KO₂Sc (space group R-3m) by GGA-PBEsol -> shear modulus 68 GPa, Young's modulus 168 GPa
M'-type O₄TaY by r²SCAN -> shear modulus 76.3 GPa, Young's modulus 197 GPa; vs expt.: O4TaY (P2/c): Young's modulus = 182 GPa (film, nanoindentation)